rhombohedral PbSnBr₆ in R3, rhombohedral
functional: PET-OMat-S+D3(BJ) (machine-learned potential)
shear modulus (Hill average): 5.74 GPa
Young's modulus (Hill average): 14.91 GPa
elastic constant C11: 23.03 GPa
elastic constant C12: 11.96 GPa
elastic constant C13: 5.91 GPa
elastic constant C33: 19.17 GPa

Sc2AlN3 in I4/mmm
functional: SevenNet-l3i5 (machine-learned potential)
shear modulus (Hill average): 136.8 GPa
Young's modulus (Hill average): 338.4 GPa
elastic constant C11: 410.3 GPa
elastic constant C12: 103.5 GPa
elastic constant C13: 137.2 GPa
elastic constant C33: 355.7 GPa

orthorhombic Fe₅Co₂ in Fmmm, orthorhombic
functional: EAM (force field)
shear modulus (Hill average): 72.99 GPa
Young's modulus (Hill average): 192.8 GPa
Poisson's ratio (Hill average): 0.321
longitudinal speed of sound in a polycrystal: 5.818 km/s
transverse speed of sound in a polycrystal: 2.987 km/s
elastic Debye temperature: 441.1 K

rutile germanium(IV) oxide in P4₂/mnm, tetragonal
functional: GGA-PBE
shear modulus (Hill average): 122.3 GPa
Young's modulus (Hill average): 305.2 GPa
elastic constant C11: 257.6 GPa
elastic constant C12: 141.8 GPa
elastic constant C13: 150.2 GPa
experimental value: shear modulus = 150.9 GPa (rutile, 293 K, Hill average of single-crystal elastic constants, ultrasonic pulse), Young's modulus = 378 GPa (tetragonal, isotropic average), C11 = 337.2 GPa (single crystal, ultrasonics), C12 = 188.2 GPa (rutile structure, 298 K), C13 = 187.4 GPa (single crystal, ultrasonics)

Co3Al5 in Pm
functional: PET-OMat-S (machine-learned potential)
shear modulus (Hill average): 46.30 GPa
Young's modulus (Hill average): 124.6 GPa

CuAu-ordered InGaSb₂
functional: r²SCAN
shear modulus (Hill average): 26.15 GPa
Young's modulus (Hill average): 66.11 GPa
elastic constant C11: 84.78 GPa
elastic constant C12: 20.07 GPa
elastic constant C13: 34.54 GPa
elastic constant C33: 72.31 GPa

orthorhombic InGa₂P₃ in Imm2, orthorhombic, at a pressure of 1 GPa
functional: GFN1-xTB (tight binding)
shear modulus (Hill average): 36.10 GPa
Young's modulus (Hill average): 93.71 GPa
Poisson's ratio (Hill average): 0.298
longitudinal speed of sound in a polycrystal: 5.489 km/s
transverse speed of sound in a polycrystal: 2.945 km/s
elastic Debye temperature: 343.8 K

monoclinic PtIrSi in Pm, monoclinic
functional: MACE-MPA-0 (machine-learned potential)
shear modulus (Hill average): 42.89 GPa
Young's modulus (Hill average): 121.1 GPa
Poisson's ratio (Hill average): 0.411
longitudinal speed of sound in a polycrystal: 4.229 km/s
transverse speed of sound in a polycrystal: 1.640 km/s
elastic Debye temperature: 227.4 K

tetragonal Mn₆AgAlC₂ in P4/mmm, tetragonal
functional: PET-OMat-S (machine-learned potential)
shear modulus (Hill average): 73.98 GPa
Young's modulus (Hill average): 188.6 GPa
elastic constant C11: 264.8 GPa
elastic constant C12: 74.98 GPa
elastic constant C13: 80.66 GPa
elastic constant C33: 254.2 GPa

hexagonal close-packed aluminium
functional: PET-MAD-S 1.6 (machine-learned potential)
shear modulus (Hill average): 30.12 GPa
Young's modulus (Hill average): 80.92 GPa
elastic constant C11: 148.2 GPa
elastic constant C12: 75.09 GPa
elastic constant C13: 43.35 GPa
elastic constant C33: 155.7 GPa
experimental value: Al (fcc, Fm-3m): shear modulus = 26 GPa, Young's modulus = 70 GPa

In3GaTeSe3 in P3m1
functional: PET-OMat-S+D3(BJ) (machine-learned potential)
shear modulus (Hill average): 14.58 GPa
Young's modulus (Hill average): 37.25 GPa
elastic constant C11: 61.04 GPa
elastic constant C12: 22.35 GPa
elastic constant C13: 14.24 GPa
elastic constant C33: 37.47 GPa

tetragonal SnSrTi₂O₆ in P4/mmm, tetragonal
functional: MACE-MPA-0 (machine-learned potential)
shear modulus (Hill average): 91.85 GPa
Young's modulus (Hill average): 235.4 GPa
elastic constant C11: 303.9 GPa
elastic constant C12: 113.7 GPa
elastic constant C13: 115.3 GPa
elastic constant C33: 317.9 GPa

hcp copper
functional: GFN1-xTB (tight binding)
shear modulus (Hill average): 19.11 GPa
Young's modulus (Hill average): 52.76 GPa
elastic constant C11: 100.6 GPa
elastic constant C12: 63.38 GPa
elastic constant C13: 55.30 GPa
elastic constant C33: 111.7 GPa
experimental value: Cu (Fm-3m): shear modulus = 44 GPa (approximate), Young's modulus = 120 GPa (293 K, soft)

NbSiAs in P4/nmm
functional: PET-OMat-S (machine-learned potential)
shear modulus (Hill average): 94.77 GPa
Young's modulus (Hill average): 235.8 GPa
elastic constant C11: 262.5 GPa
elastic constant C12: 103.5 GPa
elastic constant C13: 89.11 GPa
elastic constant C33: 292.4 GPa

Li8SnO6 in P63cm
functional: rigid-ion Morse (force field)
shear modulus (Hill average): 21.32 GPa
Young's modulus (Hill average): 59.79 GPa
elastic constant C11: 125.2 GPa
elastic constant C12: 100.7 GPa
elastic constant C13: 75.90 GPa
elastic constant C33: 165.2 GPa

Li2SiWO6 in P4/m
functional: GGA-PBEsol
shear modulus (Hill average): 137.5 GPa
Young's modulus (Hill average): 331.6 GPa
elastic constant C11: 332.3 GPa
elastic constant C12: 109.6 GPa
elastic constant C13: 83.64 GPa